First-principles data

monoclinic C8H12 (space group C2/c) by r2SCAN+D3(BJ) (remark: without LO-TO splitting) -> highest optical phonon frequency at Γ 3211 cm⁻¹
orthorhombic Lu2ZnGe2 (space group Immm) by DFT (PBEsol) (remark: without LO-TO splitting) -> highest optical phonon frequency at Γ 217 cm⁻¹
orthorhombic Ta3Co5 (space group Cmmm) by PET-OMat-S (machine-learned potential) (remark: without LO-TO splitting) -> highest optical phonon frequency at Γ 238 cm⁻¹
In6AlPSb6 (space group Imm2) by SevenNet-0 (machine-learned potential) (remark: without LO-TO splitting) -> highest optical phonon frequency at Γ 293 cm⁻¹
Au2Mo2O7 (space group P-1) by DFT (PBEsol) (remark: without LO-TO splitting) -> highest optical phonon frequency at Γ 996 cm⁻¹
Hf4Ni4TlInSb2 (space group I-4) by PET-OMat-S+D3(BJ) (machine-learned potential) (remark: without LO-TO splitting) -> highest optical phonon frequency at Γ 240 cm⁻¹
rhombohedral RuCo3Ni (space group R3m) by PET-OMat-S (machine-learned potential) (remark: without LO-TO splitting) -> highest optical phonon frequency at Γ 263 cm⁻¹
Pb3Cd3S2Te4 (space group P4mm) by PET-OMat-S (machine-learned potential) (remark: without LO-TO splitting) -> highest optical phonon frequency at Γ 252 cm⁻¹
trigonal hafnium ditelluride (HfTe2) (space group P-3m1) by optB88-vdW (remark: without LO-TO splitting) -> highest optical phonon frequency at Γ 177 cm⁻¹
tetragonal HfNiGeSi (space group P4/nmm) by MACE-MPA-0 (machine-learned potential) (remark: without LO-TO splitting) -> highest optical phonon frequency at Γ 339 cm⁻¹
KTl3I4 (space group Cmmm) by SevenNet-0 (machine-learned potential) (remark: without LO-TO splitting) -> highest optical phonon frequency at Γ 87 cm⁻¹
hexagonal RbHfBr3 (space group P63/mmc) by SevenNet-0 (machine-learned potential) (remark: without LO-TO splitting) -> highest optical phonon frequency at Γ 154 cm⁻¹
Cd4SnO5 (space group I4/mmm) by MACE-MPA-0 (machine-learned potential) (remark: without LO-TO splitting) -> highest optical phonon frequency at Γ 382 cm⁻¹
PtNi8CuSn2 (space group P3m1) by PET-OMat-S (machine-learned potential) (remark: without LO-TO splitting) -> highest optical phonon frequency at Γ 234 cm⁻¹
trigonal Mg2Ga2Te2Se3 (space group P-3m1) by SevenNet-l3i5+D3(BJ) (machine-learned potential) (remark: without LO-TO splitting) -> highest optical phonon frequency at Γ 265 cm⁻¹
hexagonal Sc6MnTeSe (space group P-62m) by MACE-MPA-0 (machine-learned potential) (remark: without LO-TO splitting) -> highest optical phonon frequency at Γ 245 cm⁻¹
tetragonal K2ZrI4Br2 (space group I4/m) by SevenNet-0 (machine-learned potential) (remark: without LO-TO splitting) -> highest optical phonon frequency at Γ 191 cm⁻¹
rhombohedral BeMg3S2Te2 (space group R3m) by r2SCAN meta-GGA (remark: without LO-TO splitting) -> highest optical phonon frequency at Γ 568 cm⁻¹
hexagonal Nb4Ag3 (space group P6/mmm) by PET-MAD-S 1.6 (machine-learned potential) (remark: without LO-TO splitting) -> highest optical phonon frequency at Γ 296 cm⁻¹
Nb3Co2Al3 (space group P-62m) by HSE06 hybrid DFT (remark: without LO-TO splitting) -> highest optical phonon frequency at Γ 332 cm⁻¹
Ba2SrRuO6 (space group I4/m) by MACE-MPA-0 (machine-learned potential) (remark: without LO-TO splitting) -> highest optical phonon frequency at Γ 689 cm⁻¹
cubic BeMg3S4 (space group P-43m) by PET-MAD-S 1.6 (machine-learned potential) (remark: without LO-TO splitting) -> highest optical phonon frequency at Γ 482 cm⁻¹
cubic TaRuCu4 (space group F-43m) by SevenNet-0 (machine-learned potential) (remark: without LO-TO splitting) -> highest optical phonon frequency at Γ 349 cm⁻¹
Sc2In3Ga2N7 (space group I4mm) by PET-OMat-S (machine-learned potential) (remark: without LO-TO splitting) -> highest optical phonon frequency at Γ 659 cm⁻¹
rhombohedral carbon oxysulfide (COS) (space group R3m), 0.5 GPa by PET-OMat-S+D3(BJ) (machine-learned potential) (remark: without LO-TO splitting) -> highest optical phonon frequency at Γ 2027 cm⁻¹ [expt.: COS (R3m): highest zone-centre phonon = 2004 cm⁻¹ (film, 65 K, infrared transmission at normal incidence)]
tetragonal EuCuSCl (space group P4/nmm) by SevenNet-l3i5 (machine-learned potential) (remark: without LO-TO splitting) -> highest optical phonon frequency at Γ 270 cm⁻¹
BaZr4O9 (space group Pmmn) by rigid-ion Morse (force field) (remark: without LO-TO splitting) -> highest optical phonon frequency at Γ 995 cm⁻¹
tetragonal ordered InP0.5As0.5 (space group P-4m2) by PBEsol+D3(BJ) (remark: without LO-TO splitting) -> highest optical phonon frequency at Γ 311 cm⁻¹
rhombohedral La3PtPd8 (space group R-3m) by PET-OMAD-S (machine-learned potential) (remark: without LO-TO splitting) -> highest optical phonon frequency at Γ 247 cm⁻¹
monoclinic C10H6Tl2F4N4 (space group C2/m), 4 GPa by rVV10 (remark: without LO-TO splitting) -> highest optical phonon frequency at Γ 3223 cm⁻¹
tetragonal Fe2NiPd (space group P4/mmm) by EAM (force field) (remark: without LO-TO splitting) -> highest optical phonon frequency at Γ 257 cm⁻¹
Pb4HgS3Se2 (space group I4mm) by PET-OMat-S (machine-learned potential) (remark: without LO-TO splitting) -> highest optical phonon frequency at Γ 184 cm⁻¹